Task: estimate the DFT-PBE result for pyrochlore neodymium hafnate.
Answer: net spin moment 0.55 Bohr magnetons per atom

Task: estimate the GW (G0W0 from PBE) result for ordered AlP<sub>0.5</sub>As<sub>0.5</sub> [R3m, #160] ((11-20) in-plane biaxial strain of -2.4%).
Answer: calculated smallest direct gap 2.749 eV

Task: estimate the r2SCAN+rVV10 result for CuBiBr2I2 [P2/m] (at 4.5 GPa).
Answer: electron effective mass m* 0.39 m0

Q: What does DFT-PBE give for niobium nitride (NbN) [I4<sub>1</sub>md, #109] ((001) in-plane biaxial strain of -2.25%)?
A: The cell volume per atom is 10.6 Å³/atom.
Experimentally, unstrained NbN (Fm-3m) has a volume of 10.47 Å³/atom (diffraction).

Task: estimate the DFT-PBEsol result for the Ti-Co-Al compound TiCo<sub>2</sub>Al [P4/mmm, #123] (-2.4% uniaxial deformation along [001]).
Answer: min. optical phonon freq. at Γ (imag. as negative) 203.7 1/cm

Task: estimate the r2SCAN+D4 result for NaAuC<sub>2</sub>N<sub>2</sub> [R-3, #148].
Answer: electron effective mass m* 0.24 m0

Q: What does DFT-PBE give for cobalt nickel silicide (CoNi<sub>3</sub>Si<sub>8</sub>) [Pm-3m, #221] ((111) in-plane biaxial strain of -1%) (remark: doubtful)?
A: The average DOS within approximately ±0.4 eV of the Fermi level is 0.182 states/eV per atom.

Q: What does SevenNet-0 (machine-learned potential) give for KIF2 [R-3m]?
A: The cell volume per atom is 24.3 Å³/atom.

Task: estimate the PET-MAD-S 1.6+D3(BJ) (machine-learned potential) result for Sb2Te3 [R-3m].
Answer: bulk elastic modulus 29 GPa
In the lab, Sb2Te3 (R-3m) shows a bulk modulus of 40 GPa (equation of state with B' = 4.0).

Task: estimate the rSCAN result for YGa2 [P6/mmm].
Answer: cell volume per atom 20.8 Å³/atom
In the lab, it shows a volume of 21.10 Å³/atom (diffraction).

Q: What does DFT-r2SCAN give for palladium germanide (PdGe<sub>2</sub>) [Cmce, #64]?
A: The mass density is 8.016 g/cm³, the ⟨d<sub>NN</sub>⟩ is 2.581 Å, the cell length a is 11.62 Å, the lattice parameter b is 5.999 Å, the c lattice constant is 5.984 Å and the average distance from the Pd site to its 9 nearest neighbors is 2.649 Å.

Task: estimate the DFT-PBE result for ordered Hf<sub>0.5</sub>Zr<sub>0.5</sub>O<sub>2</sub> [Pc, #7] ((010) in-plane biaxial strain of +1%).
Answer: calculated smallest direct gap 4.168 eV

Task: estimate the DFT-r2SCAN result for VW2N3 [R32] (R32 order with 58% unlike pairs).
Answer: average DOS within approximately ±0.4 eV of the Fermi level 0.476 states/eV per atom

Task: estimate the DFT-PBEsol result for rubidium lithium tantalum oxide (RbLiTa<sub>2</sub>O<sub>6</sub>) [Pmm2, #25].
Answer: cell volume per atom 12.7 Å³/atom

Task: estimate the MACE-MPA-0+D3(BJ) (machine-learned potential) result for tetradymite-type Sb<sub>2</sub>SeTe<sub>2</sub>.
Answer: cell volume per atom 29.8 Å³/atom
Measurements on it find a volume of 30.32 Å³/atom (302 K, diffraction).

Task: estimate the DFT-r2SCAN result for CuIn2SnO6 [P-6m2].
Answer: cell volume per atom 12.6 Å³/atom

Q: What does DFT-PBEsol give for Li<sub>5</sub>NCl<sub>2</sub> [R-3m, #166] (uniaxially strained by +1.5% along [1-100], zero transverse strain)?
A: The min. optical phonon freq. at Γ (imag. as negative) is 100.7 1/cm, the average high-frequency dielectric constant is 3.717 and the zero-frequency electronic refractive index (directional average) is 1.928.

Task: estimate the GLLB-SC result for barium cadmium phosphide (BaCd<sub>2</sub>P<sub>2</sub>) [P-3m1, #164].
Answer: calculated smallest direct gap 1.470 eV
In experiments on it, the band gap is 1.46 eV (powder, photoluminescence).

Q: What does RPBE give for CsCl-type ruthenium monosilicide ((001) in-plane biaxial strain of -1%) (remark: doubtful: the k-mesh, or the interpolation on it, may be too coarse)?
A: The average DOS within approximately ±0.2 eV of the Fermi level is 0.136 states/eV per atom.

Task: estimate the DFT-PBEsol result for ordered Hg<sub>0.5</sub>Zn<sub>0.5</sub>Se [P3m1, #156] (-1% uniaxial deformation along [0001]).
Answer: cell volume per atom 25.5 Å³/atom

Q: What does PET-MAD-S 1.6 (machine-learned potential) give for Sc2InN3 [I4/mmm] (-0.5% biaxial strain in the (001) plane)?
A: The cell volume per atom is 11.7 Å³/atom.

Task: estimate the DFT (LDA) result for h-boron nitride [P6<sub>3</sub>/mmc, #194] (+3% uniaxial deformation along [0001]).
Answer: electron effective mass m* 0.55 m0

Task: estimate the SevenNet-l3i5 (machine-learned potential) result for Ni [Fm-3m].
Answer: Voigt–Reuss–Hill shear modulus 85.90 GPa, E<sub>VRH</sub> 227.6 GPa, elastic constant C<sub>11</sub> 282.9 GPa, elastic constant C<sub>12</sub> 183.3 GPa, elastic constant C<sub>44</sub> 123.8 GPa and polycrystalline Poisson's ratio ν (Hill average) 0.325
In experiments on it, the shear modulus is 76 GPa (fcc), the Young's modulus is 205 GPa (bulk), the C11 is 261 GPa, the C12 is 151 GPa, the C44 is 118.5 GPa (single crystal, magnetically saturated) and the Poisson's ratio is 0.31 (fcc).

Task: estimate the DFT-PBE result for ordered In<sub>0.25</sub>Ga<sub>0.75</sub>N [P3m1, #156] ((0001) in-plane biaxial strain of +0.5%).
Answer: cell volume per atom 12.9 Å³/atom